[DFT (r2SCAN)] orthorhombic chromium monogermanide (CrGe) (Pnma, orthorhombic): average volume per atom = 15 Å3/atom
[r2SCAN+U] RaFeF6 (C2/m): average volume per atom = 15 Å3/atom
[hybrid DFT (HSE06)] Cs5I4Br (Cmmm): average volume per atom = 62 Å3/atom
[DFT (r2SCAN)] monoclinic SrCaZr2O6 (P2_1/m, monoclinic): average volume per atom = 13 Å3/atom
[DFT (r2SCAN)] tetragonal BaMgMnBi2 (P4/nmm, tetragonal): average volume per atom = 31 Å3/atom
[DFT (r2SCAN)] CrNi3B4 (Pm): average volume per atom = 8 Å3/atom
[DFT (r2SCAN)] AlF3 (I4/mcm): average volume per atom = 11 Å3/atom [experimental value: AlF3 (R-3c): volume = 10.90 Å³/atom (diffraction)]
[DFT (PBEsol)] trigonal dichromium nitride (Cr2N) (P-3m1, trigonal): average volume per atom = 10 Å3/atom [experimental value: Cr2N (P-31m): volume = 9.97 Å³/atom (diffraction)]
[hybrid DFT (HSE06)] KYS2 (R3m): average volume per atom = 26 Å3/atom [experimental value: KYS2 (R-3m): volume = 25.54 Å³/atom (293 K, diffraction)]
[r2SCAN+rVV10] RbPb2Ta3O10 (P4/mmm): average volume per atom = 15 Å3/atom
[r2SCAN+rVV10] trigonal Mn3Pt2Te6I2 (P-3m1, trigonal): average volume per atom = 29 Å3/atom
[DFT (r2SCAN)] cubic PdGaAl (F-43m, cubic): average volume per atom = 17 Å3/atom
[DFT (PBE)] orthorhombic LiCaN (Pnma, orthorhombic): average volume per atom = 14 Å3/atom
[DFT (r2SCAN)] rhombohedral Nb2Co2GaSb (R3m, rhombohedral): average volume per atom = 16 Å3/atom
[DFT (r2SCAN)] LiBiS2 (R-3m): average volume per atom = 22 Å3/atom
[DFT (r2SCAN)] orthorhombic Cu2GaSiPS3 (Pmn2_1, orthorhombic): average volume per atom = 18 Å3/atom